Simulation summary

At the DFT-PBEsol level, TiCu5 (space group F-43m) (uniaxial strain ε = +1% along [110]) shows a DOS within ~0.2 eV of EF of 0.704 states/eV per atom, an E_strain of 0.728 meV per atom and a longitudinal stress in uniaxial tension (+) or compression (−) of 1.867 GPa.
According to DFT-r2SCAN, CeRu2As2 (space group I4/mmm) (+1% biaxial strain in the (001) plane) has a net magnetization of 0.12 μB per atom. As measured, unstrained CeRu2As2 (I4/mmm) has a saturation moment per atom of 0.234 μB (powder, in a saturating field, along c, 2 K, high-field magnetisation along the easy axis).
According to DFT-r2SCAN, Ba2Cu2AsSbF2 (space group P4mm) (-2.4% biaxial strain in the (001) plane) has a DOS within ~0.2 eV of EF of 0.387 states/eV per atom and a mean in-plane normal stress in the tension-positive convention of -1.917 GPa.
At the SCAN level, Sn2CdO3 (space group Pmn2_1) (cell parameters taken from Sn2MgO3) shows a mh* (harmonic average over directions) of 0.357 m₀.